DFT results

PtAg$_{7}$ in Fm-3m, neutral N interstitial defect (N$_{\mathrm{i}}$), 32-atom cell, Pt-rich growth conditions / GGA-PBEsol (remark: doubtful) / formation energy: 2.99 eV
Ti$_{3}$MoIr$_{2}$ in Cmmm, (100) face, 10.9-Å-thick slab / r²SCAN / mean distance to the nearest neighbour: 2.637 Å / distance between the film's outermost nuclei: 8.965 Å / shortest distance between two atoms: 2.544 Å
V5S8 in C2/m / optB88-vdW / spin polarisation near the Fermi level: 14.86 % / largest spin moment on one atom: 1.790 μB; vs lab value: ordered moment 1.5 μB (for V, neutron diffraction)
Cu$_{4}$Zn$_{4}$Al in I4/mmm, Hg on the Zn site (Hg$_{\mathrm{Zn}}$), sublattice concentration 1/12 / r²SCAN / density of states within about 0.4 eV of the Fermi level: 0.235 states/eV per atom
NbVRu$_{2}$ in P4/mmm, (110) face, 6.2-Å-thick slab / HSE / calculated band gap: 0.00 eV
Ba6SSe5 in C2/m, I substituting for Se (site 2 of 3), 1 in 15 / HSE / calculated widest gap near the Fermi level: 2.801 eV / calculated gap between filled and empty levels: 0.000 eV
La$_{5}$Si$_{2}$Te in Fmmm, neutral Si on the Te site (Si$_{\mathrm{Te}}$), simulation box of 32 atoms / PBEsol+D3(BJ) / density of states within about 0.4 eV of the Fermi level: 1.118 states/eV per atom
Rb$_{2}$HgO$_{2}$ in I4/mmm, (110) face, 5.8-Å-thick slab / HSE / surface energy: 0.14 J/m2
dilithium oxide in P4$_{2}$/mnm, (101) face, 12.4-Å-thick slab / HSE / calculated smallest direct gap: 4.086 eV
CsK2Br3 in Immm / r²SCAN+D4 / volume: 40.0 Å³/atom
Ni3AuO in Pm-3m, neutral Au vacancy, 35-atom cell / r²SCAN / mean outward shift of the defect site's first shell of neighbours: -0.009 Å / largest shift of a host atom: 0.036 Å
ordered GeS$_{0.5}$Te$_{0.5}$ in P2$_{1}$/m, (110) face, 6.6-Å-thick slab / HSEsol+SOC / ionization energy: 5.43 eV
ilmenite CdSnO3 in R-3, Mn substituting for Sn, 1 in 8 / GGA-PBEsol / net spin moment of the cell: 3 μB / largest spin moment on one atom: 2.523 μB
Ta2NbW5 in I4/mmm, (100) surface, 6.8 Å film / r²SCAN / surface energy: 3.31 J/m2
W2IrRh, (110) film, about 8 Å thick, with Ni for the outermost Rh / HSE / work function: 4.58 eV
famatinite-type Cu$_{3}$AsSe$_{4}$, Cl on the Se site (Cl$_{\mathrm{Se}}$), sublattice concentration 1/16 / optB88-vdW (remark: doubtful: it includes the strain energy of another functional's geometry) / substitution energy: -1.06 eV
GeCu$_{2}$O$_{4}$ in C2/c, Ag on the Cu site (Ag$_{\mathrm{Cu}}$), sublattice concentration 1/8 / GGA-PBEsol (remark: doubtful: it relaxed to a cell whose proportions differ from the given one's by over 8%) / substitution energy: 1.31 eV
Ga5AlN3As3 in P31m, (10-10) surface, 16.0 Å film / r²SCAN (remark: doubtful) / work function: 4.37 eV
Cs$_{2}$TaBr$_{4}$I$_{2}$ in I4/mmm / r²SCAN+SOC (remark: doubtful: a missing or small moment may come from starting with too little spin, or none) / calculated band gap: 0.00 eV
TiTa2Si2 in P4/mbm, (100) surface, 13.2 Å film / optB88-vdW / work function: 4.49 eV
Na3LiNpO5 in Cm / HISS / volume: 12.2 Å³/atom
In$_{3}$GaSe$_{3}$S, nanosheet / HISS / electron affinity: 4.09 eV
TeSe$_{2}$ in C2, nanosheet, 3-layer-thick film / HSE06+D3 / calculated smallest direct gap: 2.088 eV / hole mass (harmonic mean over directions): 0.477 m_e
Pt$_{3}$Pd$_{7}$ in P-1, Cu on the Pd site (Cu$_{\mathrm{Pd}}$) (site 1 of 4), sublattice concentration 1/21 / r²SCAN / substitution energy: -0.30 eV
Li3TaO4 in C2/m / HSE / calculated widest gap near the Fermi level: 4.206 eV / calculated gap between filled and empty levels: 4.206 eV; vs lab value: Li3TaO4 (alloy, Fm-3m): band gap 4.65 eV
FeAuSb$_{4}$ in P2$_{1}$/c, (010) face, 6.4-Å-thick slab / HSE / density of states within about 0.2 eV of the Fermi level: 0.184 states/eV per atom / spin polarisation near the Fermi level: -31.99 % / largest spin moment on one atom: 1.727 μB
MgCd4Se5 in I-4, (100) surface, 14.4 Å film / r²SCAN / surface energy: 0.69 J/m2
A-type lanthanum sesquioxide, Ge on the O site (Ge$_{\mathrm{O}}$) (6-fold site), sublattice concentration 1/18 / DD-RSH-CAM / net spin moment of the cell: 2 μB
ordered In0.25Ga0.25Al0.5N in P-42c, neutral vacant Al site (VAl) (site 1 of 2), 32-atom host supercell / GGA-PBEsol / net spin moment of the cell: 3 μB / largest spin moment on one atom: 0.514 μB
ZrRuAl in Cmcm, (100) face, 4.1-Å-thick slab / r²SCAN / surface energy: 2.09 J/m2
ordered TiGe$_{0.5}$Si$_{1.5}$ in Pmm2, (110) face, 9.0-Å-thick slab / GGA-PBEsol / work function: 4.00 eV
Zr3FeAl3Si2 in P-62m / vdW-DF3-opt2 / density of states within about 0.2 eV of the Fermi level: 0.674 states/eV per atom